Simulation summary

r²SCAN+U run on nickel oxide (Ni7O8) [#225] finished: theoretical band gap = 1.45 eV
HSE06 run on NaFePO5 [#1] finished: theoretical band gap = 3.13 eV
r²SCAN0 run on rubidium beryllium fluoride (RbBe2F5) [#150] finished: theoretical band gap = 10.63 eV
HSE06 run on sodium azanide [#82] finished: theoretical band gap = 3.10 eV
r2SCAN run on calcium copper oxide (CaCu3O4) [#123] finished: theoretical band gap = 0.00 eV
HSE06 run on elpasolite Cs2KInF6 [Fm-3m] finished: theoretical band gap = 7.73 eV
r²SCAN+rVV10 run on potassium mercury selenide (K2HgSe2) [#139] finished: theoretical band gap = 1.87 eV
G0W0 with spin-orbit coupling run on SrBiO2Cl [C2/m] finished: theoretical band gap = 5.02 eV [expt.: SrBiO2Cl (Cmcm): band gap 3.5 eV (powder)]
r²SCANh run on Na2CdGeO4 [#121] finished: theoretical band gap = 3.31 eV
r²SCAN+rVV10 run on Sr2FeAs2 [Ibam] finished: theoretical band gap = 0.29 eV
r²SCANh run on sodium lithium arsenide (NaLi2As) [#225] finished: theoretical band gap = 2.08 eV
HSE06 run on NiBrCl2 [#10] finished: theoretical band gap = 1.51 eV
an optimally tuned hybrid with spin-orbit coupling run on InTeBr [#14] finished: theoretical band gap = 2.78 eV
r²SCAN+rVV10 run on RbCd2Zn2Sb3 [P63/mmc] finished: theoretical band gap = 0.22 eV
r²SCAN+rVV10 run on intermetallic Mn4Fe2BeAl [#25] finished: theoretical band gap = 0.00 eV
HSE06 run on PbFCl-type calcium fluoride bromide [#129] finished: theoretical band gap = 6.51 eV
PBE run on frohbergite (iron ditelluride) finished: theoretical band gap = 0.07 eV [expt.: band gap 0.92 eV (thermal gap)]
HSE06 run on potassium sodium platinum hydride (KNaPtH4) [#47] finished: theoretical band gap = 1.46 eV
an optimally tuned hybrid with spin-orbit coupling run on calcium cadmium oxide (CaCdO2) [#166] finished: theoretical band gap = 3.92 eV [expt.: Cd0.5Ca0.5O (alloy, Fm-3m): optical gap 2.83 eV]
r²SCAN+U run on lithium nickel iron oxide (Li5Ni2Fe2O10) [#5] finished: theoretical band gap = 0.46 eV
r2SCAN run on Ga3Al2As5 [Imm2] finished: theoretical band gap = 1.54 eV [expt.: Al0.40Ga0.60As (alloy, F-43m): band gap 1.92 eV (film, 296 K, band-edge photoluminescence peak energy, composition by AES)]
HSE06 run on LiLuP2Se6 [#163] finished: theoretical band gap = 2.70 eV
r2SCAN run on BaCo5Ga6 [P6/mmm] finished: theoretical band gap = 0.00 eV
HSE06 run on silver magnesium zinc fluoride (AgMgZnF7) [#1] finished: theoretical band gap = 2.96 eV